{"formula": "TiFeCo2", "sg": "P4/mmm", "case": "(101) surface", "xc": "DFT-r2SCAN", "surface energy σ [J m-2]": 2.63}
{"formula": "cubic Bi7InPd4", "sg": "P-43m", "xc": "DFT-r2SCAN", "K0 [GPa]": 81}
{"formula": "tetragonal In4Tl2AuRbCs", "sg": "P4/nmm", "xc": "r2SCAN+rVV10", "modulus of elasticity in shear [GPa]": 11, "tensile modulus [GPa]": 28}
{"formula": "Bi2In3S7", "sg": "Cmc21", "xc": "r2SCAN+rVV10", "density [g/cm3]": 5.57, "decomposition energy ΔEd (compound minus competing phases) [meV per atom]": 124, "cohesive energy per atom [eV per atom]": 3.40, "DOS(EF) [per eV per atom]": 0.29}
{"formula": "trigonal Mg2CaSe3", "sg": "P-3m1", "xc": "r2SCAN+rVV10", "mean atomic volume [A^3/atom]": 22.0}
{"formula": "orthorhombic YLaSe3", "sg": "Pnma", "case": "spin polarization neglected", "xc": "r2SCAN+rVV10", "density [g/cm3]": 5.92, "cohesive energy per atom [eV per atom]": 5.62}
{"formula": "hexagonal IrRhRb3I9", "sg": "P-6m2", "xc": "DFT-HSE06", "calculated direct band gap [eV]": 1.87, "calculated band gap in the presence of spin-orbit coupling [eV]": 1.62}
{"formula": "K3PO4", "sg": "P213", "xc": "a learned potential, on slabs that it relaxed and DFT didn't", "mean surface energy γ of the equilibrium morphology (slabs relaxed by ML force field, not by DFT) [J m-2]": 0.46, "percentage area of the dominant form in the equilibrium habit, from slabs optimised with a machine-learned interatomic potential and not DFT [%]": 72, "equilibrium crystal shape (ECS) flatness (slabs relaxed by ML potential, not DFT)": 1, "Wulff shape elongation (MLIP-relaxed slabs, no DFT relaxation)": 1, "equilibrium morphology sphericity (slabs optimised by ML potential, not by DFT)": 0.95}
{"formula": "beta-NaFeO2-type CdGeN2", "xc": "DFT-r2SCAN", "modulus of elasticity in shear [GPa]": 76, "tensile modulus [GPa]": 196}
{"formula": "iseite (Mo3Mn2O8)", "xc": "DFT-HSE06", "highest magnetic moment on any atom [μB]": 4.20, "μ_0M_s [T]": 0.00, "energy of the lowest non-ferromagnetic order relative to the ferromagnetic state [meV per magnetic atom]": -22, "experiment": "ordered moment 4.2 μB (for Mn, 2 K, neutron powder diffraction)"}
{"formula": "orthorhombic Sn2AlCuP4", "sg": "Pmn21", "xc": "r2SCAN+rVV10", "modulus of elasticity in shear [GPa]": 45, "tensile modulus [GPa]": 114}
{"formula": "monoclinic Hg3TeS2", "sg": "Cc", "xc": "DFT-HSE06", "remark": "without spin-orbit coupling", "calculated bandgap [eV]": 0.12}